[PBEsol] PtNi3Si4 (space group Pm), -1% biaxial strain in the (001) plane: cell parameter a = 5.166 angstrom, unit cell dimension b = 3.372 angstrom, c-axis lattice parameter = 5.729 angstrom, calculated density = 8.045 g cm⁻³, mean distance to the closest neighbouring atom = 2.294 angstrom, shortest Pt–neighbor distance in the first coordination shell = 2.360 angstrom
[PBE] Ba2InNbO6 (barium indium niobate) (space group P4/mmm, No. 123), +1% isotropic strain within the (001) plane: cell parameter a = 4.211 angstrom, c-axis lattice parameter = 8.462 angstrom, calculated density = 6.400 g cm⁻³, mean distance to the closest neighbouring atom = 2.209 angstrom, shortest In–neighbor distance in the first coordination shell = 2.106 angstrom, distance from indium to the furthest atom in its first coordination sphere = 2.298 angstrom
[PBEsol] La2FeAlO6 (space group R-3): cell parameter a = 5.363 angstrom, c-axis lattice parameter = 13.00 angstrom, calculated density = 7.027 g cm⁻³, mean distance to the closest neighbouring atom = 2.007 angstrom, shortest La–neighbor distance in the first coordination shell = 2.468 angstrom, distance from lanthanum to the furthest atom in its first coordination sphere = 2.896 angstrom
[PBEsol] LiSbTe2 (space group R-3m, No. 166): cell parameter a = 4.273 angstrom, c-axis lattice parameter = 20.77 angstrom, calculated density = 5.823 g cm⁻³, mean distance to the closest neighbouring atom = 2.994 angstrom
[PBEsol] NbWS3Se, atomically thin sheet: cell parameter a = 3.261 angstrom, unit cell dimension b = 5.655 angstrom, mean distance to the closest neighbouring atom = 2.432 angstrom, out-of-plane distance between the outermost atoms = 3.268 angstrom
[PBE] B20 manganese monosilicide (space group P2_13, No. 198), +3% isotropic strain within the (111) plane: cell parameter a = 4.585 angstrom, calculated density = 5.731 g cm⁻³, mean distance to the closest neighbouring atom = 2.309 angstrom, shortest Si–neighbor distance in the first coordination shell = 2.258 angstrom, distance from silicon to the furthest atom in its first coordination sphere = 2.902 angstrom, (111) out-of-plane strain = -1.644 %; vs experiment: unstrained MnSi (P213): density 5.9 g/cm³ (288 K); unstrained MnSi (cubic, P213): a = 4.557 Å
[PBE] beta-silicon nitride (space group P6_3/m, No. 176), +1% isotropic strain within the (0001) plane: cell parameter a = 7.737 angstrom, c-axis lattice parameter = 2.914 angstrom, calculated density = 3.083 g cm⁻³, mean distance to the closest neighbouring atom = 1.753 angstrom, shortest Si–neighbor distance in the first coordination shell = 1.753 angstrom, distance from silicon to the furthest atom in its first coordination sphere = 1.760 angstrom; vs experiment: unstrained Si3N4 (P63/m): density 3.25 g/cm³ (ceramic, 298 K, hot-pressed commercial grade, NC 132); unstrained Si3N4 (β (hP14), P63/m): a = 7.608, c = 2.911 Å
[PBE] CdZnTe2 (space group P3m1, No. 156), +0.75% isotropic strain within the (0001) plane: cell parameter a = 4.543 angstrom, c-axis lattice parameter = 7.425 angstrom, calculated density = 5.418 g cm⁻³, mean distance to the closest neighbouring atom = 2.736 angstrom, shortest Te–neighbor distance in the first coordination shell = 2.683 angstrom, distance from tellurium to the furthest atom in its first coordination sphere = 2.859 angstrom
[PBE] InGa3O6 (space group R3, No. 146), ε_[0001] = +2.4%, uniaxial: cell parameter a = 5.163 angstrom, c-axis lattice parameter = 14.21 angstrom, calculated density = 6.375 g cm⁻³, mean distance to the closest neighbouring atom = 1.978 angstrom, shortest In–neighbor distance in the first coordination shell = 2.118 angstrom, distance from indium to the furthest atom in its first coordination sphere = 2.290 angstrom
[PBE] CoIr2RuSi4 (space group Pm, No. 6), at 12 gigapascals: cell parameter a = 5.554 angstrom, unit cell dimension b = 2.929 angstrom, c-axis lattice parameter = 6.288 angstrom, calculated density = 10.66 g cm⁻³, mean distance to the closest neighbouring atom = 2.351 angstrom, average distance from the Ru site to its 6 nearest neighbors = 2.397 angstrom
[PBE] FePd6Au (space group P4/mmm, No. 123), +1.5% isotropic strain within the (110) plane: cell parameter a = 3.956 angstrom, c-axis lattice parameter = 7.960 angstrom, calculated density = 11.89 g cm⁻³, mean distance to the closest neighbouring atom = 2.742 angstrom, shortest Pd–neighbor distance in the first coordination shell = 2.737 angstrom, distance from palladium to the furthest atom in its first coordination sphere = 2.876 angstrom
[PBEsol] Mg3ZnO4 (space group Cmmm, No. 65): cell parameter a = 5.971 angstrom, unit cell dimension b = 8.453 angstrom, c-axis lattice parameter = 2.993 angstrom, calculated density = 4.447 g cm⁻³, mean distance to the closest neighbouring atom = 2.103 angstrom
[PBE+U] GdRu2Al10 (space group Cmcm, No. 63): cell parameter a = 9.112 angstrom, unit cell dimension b = 10.25 angstrom, c-axis lattice parameter = 9.169 angstrom
[r2SCAN] fcc lanthanum trihydride: cell parameter a = 5.564 angstrom, calculated density = 5.472 g cm⁻³, mean distance to the closest neighbouring atom = 2.409 angstrom; vs experiment: a = 5.604 Å (cubic, 298 K, extrapolated from high temperature data), density 5.36 g/cm³ (face-centred cubic)
[r2SCAN] BiTiO3 (space group Pm-3m, No. 221), at 4 gigapascals: cell parameter a = 3.917 angstrom, calculated density = 8.424 g cm⁻³, mean distance to the closest neighbouring atom = 2.121 angstrom, shortest Bi–neighbor distance in the first coordination shell = 2.770 angstrom, distance from bismuth to the furthest atom in its first coordination sphere = 2.770 angstrom, volumetric strain = -1.959 %
[PBEsol] Na5InGe2 (space group P2_1/m, No. 11): cell parameter a = 5.758 angstrom, unit cell dimension b = 9.297 angstrom, c-axis lattice parameter = 8.291 angstrom, calculated density = 2.825 g cm⁻³, mean distance to the closest neighbouring atom = 2.866 angstrom, β (conventional cell) = 96.52 °
[PBEsol] Sn2P (space group I4_1/amd, No. 141), +2.25% isotropic strain within the (001) plane: cell parameter a = 5.606 angstrom, c-axis lattice parameter = 8.933 angstrom, calculated density = 6.350 g cm⁻³, mean distance to the closest neighbouring atom = 2.721 angstrom, shortest Sn–neighbor distance in the first coordination shell = 2.721 angstrom, distance from tin to the furthest atom in its first coordination sphere = 3.072 angstrom
[PBEsol] ZrCd3 (space group Pm-3m, No. 221): cell parameter a = 4.344 angstrom, calculated density = 8.681 g cm⁻³, mean distance to the closest neighbouring atom = 3.071 angstrom
[PBEsol] Na3ScF6 (space group P21/c), +2% biaxial strain in the (001) plane: cell parameter a = 5.684 angstrom, unit cell dimension b = 5.928 angstrom, c-axis lattice parameter = 9.695 angstrom, calculated density = 2.816 g cm⁻³, mean distance to the closest neighbouring atom = 2.107 angstrom, shortest Sc–neighbor distance in the first coordination shell = 2.017 angstrom; vs experiment: Na3ScF6 (P21/c): a = 5.602 Å (diffraction, on the paper's own axes); unstrained Na3ScF6 (β, P21/c): density 2.87 g/cm³ (X-ray density, X-ray diffraction)
[PBEsol] Sc4AlInN6 (space group C2/m), -1% uniaxial strain along [010]: cell parameter a = 5.481 angstrom, unit cell dimension b = 9.275 angstrom, c-axis lattice parameter = 5.472 angstrom, calculated density = 5.143 g cm⁻³, mean distance to the closest neighbouring atom = 2.155 angstrom, shortest N–neighbor distance in the first coordination shell = 2.076 angstrom
[PBEsol] MnFe3Co4 (space group Cm): cell parameter a = 4.848 angstrom, unit cell dimension b = 7.893 angstrom, c-axis lattice parameter = 4.842 angstrom, calculated density = 8.697 g cm⁻³, mean distance to the closest neighbouring atom = 2.403 angstrom, β (conventional cell) = 109.2 °
[PBE] PbTiO2S (space group P4mm, No. 99), at 5 gigapascals: cell parameter a = 3.814 angstrom, c-axis lattice parameter = 5.576 angstrom, calculated density = 6.532 g cm⁻³, mean distance to the closest neighbouring atom = 2.138 angstrom, shortest Pb–neighbor distance in the first coordination shell = 2.557 angstrom, distance from lead to the furthest atom in its first coordination sphere = 2.557 angstrom
[PBEsol] tetragonal lead titanate (space group P4mm, No. 99): cell parameter a = 3.876 angstrom, c-axis lattice parameter = 4.187 angstrom, calculated density = 8.001 g cm⁻³, mean distance to the closest neighbouring atom = 1.999 angstrom, d_min(Pb–any atom) = 2.509 angstrom; vs experiment: a = 3.904, c = 4.151 Å (tetragonal), density 7.9 g/cm³ (single crystal)
[PBEsol] HfZr2SiO8 (space group C2/m, No. 12), ε_[100] = -1%, uniaxial: cell parameter a = 9.143 angstrom, unit cell dimension b = 6.227 angstrom, c-axis lattice parameter = 4.754 angstrom, calculated density = 6.344 g cm⁻³, mean distance to the closest neighbouring atom = 1.912 angstrom, shortest O–neighbor distance in the first coordination shell = 1.819 angstrom
[LDA] Cu3Mg (space group P-3m1), at 2 GPa: cell parameter a = 2.649 angstrom, c-axis lattice parameter = 8.185 angstrom, calculated density = 7.176 g cm⁻³, mean distance to the closest neighbouring atom = 2.511 angstrom
[r2SCAN] Pb2CuTeO6 (space group I4/m, No. 87): cell parameter a = 5.411 angstrom, c-axis lattice parameter = 8.850 angstrom, calculated density = 8.993 g cm⁻³, mean distance to the closest neighbouring atom = 2.088 angstrom, shortest O–neighbor distance in the first coordination shell = 1.931 angstrom, distance from oxygen to the furthest atom in its first coordination sphere = 1.970 angstrom
[r2SCAN] CsHgBr3 (space group Pm-3m, No. 221), ε_[111] = -2%, uniaxial: cell parameter a = 5.600 angstrom, calculated density = 5.424 g cm⁻³, mean distance to the closest neighbouring atom = 3.025 angstrom, shortest Hg–neighbor distance in the first coordination shell = 2.800 angstrom, distance from mercury to the furthest atom in its first coordination sphere = 2.800 angstrom, average lateral strain = 0.724 %; vs experiment: unstrained CsHgBr3 (E2_1 (perovskite type), Pm-3m): a = 5.78 Å
[PBEsol] SrAl4 (space group I4/mmm, No. 139): cell parameter a = 4.413 angstrom, c-axis lattice parameter = 11.20 angstrom, calculated density = 2.979 g cm⁻³, mean distance to the closest neighbouring atom = 2.780 angstrom; vs experiment: a = 4.461, c = 11.209 Å, density 2.948 g/cm³ (X-ray density)
[PBEsol] LaAg3Si2 (space group P6/mmm, No. 191): cell parameter a = 5.716 angstrom, c-axis lattice parameter = 4.044 angstrom, calculated density = 7.527 g cm⁻³, mean distance to the closest neighbouring atom = 2.725 angstrom
[PBEsol] Sc2AlN3 (space group P-3m1), +3% uniaxial strain along [1-100]: cell parameter a = 3.142 angstrom, c-axis lattice parameter = 7.457 angstrom, calculated density = 4.221 g cm⁻³, mean distance to the closest neighbouring atom = 2.144 angstrom, shortest Sc–neighbor distance in the first coordination shell = 2.203 angstrom, distance from scandium to the furthest atom in its first coordination sphere = 2.249 angstrom
[PBEsol] Sc4CdPb (space group P-6m2, No. 187), ε_[1-100] = +2%, uniaxial: cell parameter a = 5.071 angstrom, c-axis lattice parameter = 6.179 angstrom, calculated density = 6.124 g cm⁻³, mean distance to the closest neighbouring atom = 2.953 angstrom, shortest Pb–neighbor distance in the first coordination shell = 2.896 angstrom, distance from lead to the furthest atom in its first coordination sphere = 3.362 angstrom
[PBEsol] BaTl2 (space group P6_3/mmc, No. 194), +1.5% isotropic strain within the (0001) plane: cell parameter a = 5.324 angstrom, c-axis lattice parameter = 8.218 angstrom, calculated density = 8.990 g cm⁻³, mean distance to the closest neighbouring atom = 3.277 angstrom, shortest Ba–neighbor distance in the first coordination shell = 3.504 angstrom, distance from barium to the furthest atom in its first coordination sphere = 4.109 angstrom